Calculated properties

r2SCAN+rVV10 gives LiScW₂O₈ (space group C2/c) a mean atomic volume of 11.2 Å^3/atom. r2SCAN meta-GGA predicts that Rh₄Cu (space group R-3m) has a mean interband contribution to Im ε between 800 and 2500 nm of 87.0, a ⟨σ_abs⟩/V over the 700–1350 nm band for a small sphere in H₂O of 1.5 μm² per μm³ and a ⟨σ_abs⟩/V over the 400–700 nm band for a small sphere in H₂O of 8.0 μm² per μm³. r2SCAN+rVV10 predicts that the (112) surface of CaH2P2O7 (space group C2/c) has a specific surface energy of 0.56 J/m2. r2SCAN meta-GGA gives a (111) slab of Ni₃Cu (space group Pm-3m) a WF of 4.95 eV. r2SCAN+rVV10 gives a (20-1) slab of GeTeSe (space group P2₁/m) a specific surface energy of 0.29 J/m2. HSE06 hybrid DFT gives La₄RhO₇ (space group C2/m) a calculated minimum direct energy gap of 1.41 eV. r2SCAN, at 300 K with vibrations predicts that NiGeF₆ (space group R-3) has a phonon-corrected volume V at 300 K from the r2SCAN meta-GGA of 11.72 Å^3/atom. r2SCAN meta-GGA predicts that La₂Pd₆H (space group Fm-3m) has a mean atomic volume of 16.7 Å^3/atom. Boltzmann equation in r2SCAN+U, with Pd's mass set to 300 predicts that Zn2Pd3O8 (space group C2/m) (temperature: 300, mass of: Pd, mass: 300.0) has an interband tunnelling share of the lattice thermal conductivity at 300 K (Boltzmann equation, r²SCAN+U, modified mass for one element) of 1.61 %, a 4ph share of the total scattering rate of heat-carrying phonons at 300 K (r2SCAN+U phonon BTE, mass substitution on one element) of 6.9 %, a Λ_50 at 300 K (phonon BTE, r2SCAN+U, mass of one element changed) of 93.2 nm, a r²SCAN+U phonon BTE thermal conductivity in the a direction at 300 K with a modified mass for one atomic species of 6.88 W/mK, a lattice thermal conductivity along the b axis at 300 K (BTE, r2SCAN+U) with the atomic mass of one element modified of 17.25 W/mK and a lattice thermal conductivity along the c axis at 300 K (BTE, r2SCAN+U, one element's mass altered) of 20.47 W/mK. DFT (PBEsol) predicts that V₂WCr (space group Immm) has a total magnetic moment per atom of 0.00 μB/atom. r2SCAN meta-GGA gives Sc₈As₄Se₃ (space group C2/m) an E_form of -1.58 eV per atom. r2SCAN meta-GGA gives Ca2PtN2 (space group I4/mmm) a density ρ of 6.27 g cm⁻³, an E_hull (compound itself excluded from the hull) of -13 meV/atom and an E_coh per atom of 4.74 eV per atom. HSE06 hybrid DFT gives Ga₂Si₂O₇ (space group P2₁/c) a HSE06 lattice thermal conductivity in the a direction at 300 K from the phonon BTE of 10.31 W/mK, a HSE06 phonon thermal conductivity in the b direction at 300 K from Boltzmann transport theory of 10.67 W/mK, a component of the lattice thermal conductivity tensor along c at 300 K (DFT-HSE06, BTE) of 8.85 W/mK, a MFP below which phonons contribute 50% of κ_lat at 300 K (HSE06, BTE) of 80.3 nm, an average isotopically pure lattice thermal conductivity at 300 K (BTE, HSE06) of 10.13 W/mK and a Γ_4ph/Γ_total of heat-carrying modes (300 K, BTE, HSE06) of 5.9 %. HSE06 hybrid DFT predicts that double perovskite La₂MgGeO₆ has a calculated minimum direct energy gap of 6.08 eV. r2SCAN meta-GGA gives Ti₃VC₂Sb₂ (space group P3m1) a density ρ of 6.60 g cm⁻³, an E_hull (compound itself excluded from the hull) of 32 meV/atom, an E_coh per atom of 5.56 eV per atom and a total density of states (TDOS) at E_F of 0.43 per eV per atom. r2SCAN meta-GGA predicts that W (space group Im-3m) has a modulus of rigidity (G) of 162 GPa and a Young's modulus of elasticity of 416 GPa. In experiments on it, the shear modulus is 148 GPa (approximate, sample dependent) and the Young's modulus is 410 GPa (bcc, 293 K). r2SCAN+rVV10 gives Y₃HgTe₂ (space group Immm) a total magnetic moment per atom of 0.00 μB/atom. HSE06 with spin-orbit coupling where it matters, averaged at 300 K, over all directions gives CaAu2O4 (space group I41/a) a HSE06 mean hole effective mass m_h* of 1.89 mₑ. r2SCANh gives Sc2In4O9 (space group P-3c1) a calculated band gap E_g of 3.94 eV. the Bethe-Salpeter equation for an X-ray absorption spectrum (on r2SCAN's bands) gives ZnBe2S3 (space group Fdd2) (remark: at one of Be's 3 sites) a BSE absorption cross-section at the first Be K-edge peak of 11.8 Mb. HSE06 hybrid DFT gives triclinic CaGe₂O₅ a mean atomic volume of 11.4 Å^3/atom. When it is measured, the volume is 11.35 Å³/atom (diffraction). r2SCAN+U predicts that Zn₃MnFe₈O₁₆ (space group P-4m2) has a modulus of rigidity (G) of 72 GPa and a Young's modulus of elasticity of 192 GPa. derived from perturbation theory for the dielectric response (r2SCAN) predicts that InTeS (space group P2₁/c) has a largest principal refractive index of 3.49 and an average In BEC of 3.30 e. r2SCAN+rVV10 gives zinc-blende CdSe a calculated band gap E_g of 1.00 eV. In the lab, it shows a band gap of 1.7 eV (zincblende, 300 K).